tetragonal SiS2 (I-42d) by PBEsol => formation energy -0.67 eV per atom; vs experimental value: SiS2 (Ibam): formation enthalpy -250 kJ/mol (298 K, thermochemical tables)
rhombohedral SrNiBr₆ (R3̄m) by PET-MAD-S 1.6 (machine-learned potential) => elastic constant C44 20.69 GPa, Poisson's ratio (Hill average) 0.321, longitudinal speed of sound in a polycrystal 2.477 km/s, transverse speed of sound in a polycrystal 1.272 km/s, elastic Debye temperature 136.9 K
monoclinic MgPb₅SSe₅ (P2/m), biaxially strained by +4.5% in the (001) plane by PET-OMat-S (machine-learned potential) => volume 29.2 Å³ per atom
trigonal InAl₃SbAs₃ (P3m1) by r2SCAN => volume 25.8 Å³ per atom